First-principles data

r²SCAN predicts that beryllium lithium bromide (BeLi₂Br₄) (space group I4̄2m) has a formation energy of -1.60 eV/atom.
HSE gives ZrRuAu2 (space group P4/mmm) a computed band gap of 0.00 eV.
rev-vdW-DF2 predicts that barium hafnium arsenide (BaHfAs₂) (space group R3̄m) (remark: without LO-TO splitting) has a maximum zone-center phonon frequency (no LO-TO splitting) of 191 cm^-1.
rVV10 gives PbBrI (space group R3̄m) (remark: without LO-TO splitting) a maximum zone-center phonon frequency (no LO-TO splitting) of 131 cm^-1.
MS0 gives ordered Cd₀.₂₅Hg₀.₂₅Zn₀.₅S (space group Cm) (at 2 GPa) a mean atomic volume of 22.0 A^3/atom.
r²SCAN gives chalcopyrite cadmium germanium arsenide (space group I4̄2d) (+3.6% shear strain between [001] and [110]) (remark: without LO-TO splitting) a maximum zone-center phonon frequency (no LO-TO splitting) of 267 cm^-1. In the lab, CdGeAs2 (I-42d) shows a highest zone-centre phonon of 274 cm⁻¹ (at room temperature, by Raman scattering, on a slice of an ingot).
PET-OMat-S+D3(BJ) (machine-learned potential) predicts that ordered Cd₃BeSe₂.₅Te₁.₅ (space group P3m1) has a mean atomic volume of 27.6 A^3/atom.
r2SCAN+rVV10 predicts that WRe₃S₆Te₂ (space group P3m1) has a lowest ω_opt(Γ) (< 0 if imaginary) of 13.87 cm^-1.
TASK gives Pb₆S₂Te₃Se (space group Amm2) an average electron effective mass of 0.34 m0.
GGA-PBEsol gives ZnZr3 (space group Cmcm) a mean atomic volume of 20.0 A^3/atom.
GGA-PBEsol gives HfZr4Ag (space group P4/mmm) (remark: doubtful) an unscreened plasma frequency along c of 2.777 eV.
HSE predicts that CdCo₃Al₂ intermetallic (space group P4/mmm) has a DOS within ~0.2 eV of EF of 0.221 states/eV per atom.
GGA-PBEsol gives In₄Ga₃N₂As₅ (space group R3m) a formation energy of 0.09 eV/atom.
MACE-MPA-0 (machine-learned potential) predicts that Nb5Ni (space group Cmmm) (remark: without LO-TO splitting) has a maximum zone-center phonon frequency (no LO-TO splitting) of 207 cm^-1.
r²SCAN gives thallium bismuth sulfide (space group R3̄m) (at 2 GPa) a mean atomic volume of 26.2 A^3/atom. Measurements on TlBiS2 (R-3m) at ambient pressure find a volume of 26.59 Å³/atom (295 K, diffraction).
DFT-LDA gives ordered CsO₄I₀.₅Br₀.₅ (space group I4̄m2) (+1.5% biaxial strain in the (001) plane, other dimensions held) an E_strained − E_unstrained of 1.542 meV/atom and an average of the two in-plane principal stresses (tension taken as positive) of 0.790 GPa.
DFT-LDA predicts that HfNb3CN3 (space group Pm-3m) has a computed band gap of 0.00 eV.
GGA-PBEsol predicts that Ga5PAs3Sb (space group R3m) (+2.25% uniaxial strain along [11-20], other dimensions held) has an average nearest-neighbour interatomic distance of 2.451 angstrom, a shortest As–neighbor distance in the first coordination shell of 2.443 angstrom and a distance from As to its farthest first-shell neighbor of 2.494 angstrom.
HSE12s+SOC predicts that VZn₂Ga intermetallic (space group P4/mmm) has a lowest ω_opt(Γ) (< 0 if imaginary) of 156.2 cm^-1.
WC gives rubidium lithium zirconium telluride (Rb₂Li₂ZrTe₄) (space group C222) a mean atomic volume of 34.7 A^3/atom.
GGA-PBEsol predicts that Hf2Ru (space group P4/mmm) (on the lattice of Ta2Ru) (remark: without LO-TO splitting) has a maximum zone-center phonon frequency (no LO-TO splitting) of 238 cm^-1.
HSE gives fcc Ca (space group Fm-3m) (-1.5% uniaxial strain along [111]) a DOS within ~0.2 eV of EF of 0.947 states/eV per atom and a mean Fermi speed of 5.547 10⁵ m/s.
r²SCAN gives tantalum titanium germanide (TaTi₃Ge₂) (space group I4mm) a lowest ω_opt(Γ) (< 0 if imaginary) of 107.3 cm^-1.
HSE predicts that Ti₅Cu₃ intermetallic (space group P4/mmm) (remark: without LO-TO splitting) has a maximum zone-center phonon frequency (no LO-TO splitting) of 309 cm^-1.
BLYP+SOC predicts that NaK2Cl3 (space group I4/mmm) (remark: doubtful: it includes the strain energy of another functional's geometry) has a formation energy of -1.98 eV/atom.
WC predicts that barium magnesium oxide (BaMg₂O₃) (space group Immm) has a computed smallest direct gap of 3.168 eV.
EV93 predicts that Al₂BN₂P (space group Imm2) has an orientationally averaged electronic relative permittivity εr,∞ of 6.506 and a directionally averaged long-wavelength refractive index of 2.551.
B1WC predicts that gallium aluminum arsenide (GaAl₂As₃) (space group I4̄m2) (at 3 GPa) has a computed smallest direct gap of 2.209 eV.
HISS gives BaGa (space group R-3m) a computed band gap of 0.00 eV.
WC gives distrontium germanide (space group Fm3̄m) a K0 of 30 GPa.
r²SCAN predicts that ZnAu2Al (space group P4/mmm) has a computed band gap of 0.00 eV.
r²SCAN predicts that Cd₃Sn₂Se₄Te (space group R3m) (on the lattice of Pb3Sn2Se4Te) has a computed smallest direct gap of 0.714 eV.